Calculated properties

Hf2LuCsO6 in P-3m1, No. 164 / HSEsol / formation energy: -3.29 eV per atom
CdCsClF2 in P4/mmm, No. 123 / r²SCAN / net magnetic moment: 0.00 μB per atom
Ge(SeO3)2 in P21/c / r²SCAN / calculated band gap: 4.74 eV [experiment: band gap = 5.27 eV (powder, optical diffuse reflectance)]
BiOCl in R-3m / r2SCAN+rVV10 / density: 6.80 g/cm³ / cohesive energy: 3.57 eV/atom [experiment: BiOCl (phase not stated): density = 7.72 g/cm³ (288 K, described as amorphous)]
ThRaF6 in R-3, No. 148 / HSE06 / calculated least direct gap: 9.05 eV
LaNiCm2O6 in P-1, No. 2 / r²SCAN / volume: 14.0 Å³ per atom
Al2NiHo in Cmcm, No. 63 / r²SCAN / bulk modulus: 101 GPa
Hg4SeS3 in Pm, No. 6 / HSE06 / calculated least direct gap: 2.66 eV
KPtO4B in P21/m, No. 11 / r²SCAN / net magnetic moment: 0.00 μB per atom
AlRbS2 in C2/c, No. 15 / PBE / net magnetic moment: 0.00 μB per atom
TiSi2C3 in R3m, No. 160 / PBE / net magnetic moment: 0.00 μB per atom
Cd3Y in Cmcm, No. 63 / r²SCAN / formation energy: -0.33 eV per atom